Calculated properties

Ca2Bi5Sb (P4/mmm) by DFT (r2SCAN) -> total solar absorptance of a smooth, flat surface 23 %, −Re(ε)/Im(ε) at a wavelength of 532 nm 1.08, power reflection coefficient at 532 nm 73 %, daylight transmittance at a film thickness of 10 nm 22 %, difference in %R between polarizations (λ = 532 nm) 5 points, ratio of the two largest principal plasma energies (smaller/larger) 0.94
CsGaTe2 (I-4m2) by r2SCAN+rVV10 -> E_form -0.82 eV per atom
Ho2O2Te (I4/mmm) by DFT (r2SCAN) (remark: 4f moments left out) -> magnetization M 0.00 μB/atom
KLiAl2Sb2 (P3m1) by DFT (r2SCAN) -> lightest principal electron mass 0.24 m₀, effective electron mass mn* in the direction of largest mass 2.29 m₀, conduction-band density of states effective mass 2.10 m₀, energy separation to the next conduction band at the CBM 0.52 eV, closest approach in energy of the next band to the lowest conduction band in the vicinity of the CBM 0.09 eV, smallest principal effective mass of holes 0.16 m₀
CsSiH3 (P2_1/m) by r2SCAN+rVV10 -> E_form -0.22 eV per atom
Ca2PI (R-3m) by r2SCAN+rVV10 -> largest principal effective mass of holes 2.68 m₀, separation ΔE between the top valence band and the next lower band at the hole band edge 0.00 eV, closest approach in energy of the next band to the lowest conduction band in the vicinity of the CBM 1.34 eV, minimum VB1–VB2 splitting over states near the VBM 0.00 eV, limited DOS effective mass of electrons 1.15 m₀
ZnThTeO6 (P312) by DFT (r2SCAN) -> E_form -2.25 eV per atom
Li2PbSn (I4/mmm) by DFT (r2SCAN) -> intrinsic resistivity at 300 K 9.9 micro-ohm cm
RhTe2 (C2/m) by DFT (r2SCAN) -> mean atomic volume 24.1 Å3/atom; vs experimental value: RhTe2 (Pa-3): volume = 22.27 Å³/atom (diffraction)
Pt2OsS6 (C2/m) by hybrid DFT (HSE06) -> calculated band gap 0.00 eV
Sn3SeS2 (P21/c) by r2SCAN, of the electrons alone, at long wavelengths -> refr. index 3.438, birefringence magnitude 0.195
NaHg3 (P6_3/mmc) by DFT (r2SCAN) -> magnetization M 0.00 μB/atom
3R-MoSe2 by r2SCAN+rVV10 -> calculated density 6.81 g/cm³, decomposition energy ΔEd (compound minus competing phases) -240 meV per atom, atomization energy per atom 4.56 eV per atom; vs experimental value: MoSe2 (P63/mmc): density = 6.9 g/cm³, cohesive energy = 4.55 eV per atom (heats of formation)
Ca4Ti3GeO12 (P2_1/c) by DFT (r2SCAN) -> static dielectric constant 75.7
Mg2ZnAsN (P4/mmm) by DFT (r2SCAN) -> magnetization M 0.00 μB/atom
ZrCl4 (P2_1/c) by DFT (r2SCAN) -> ε∞ 3.60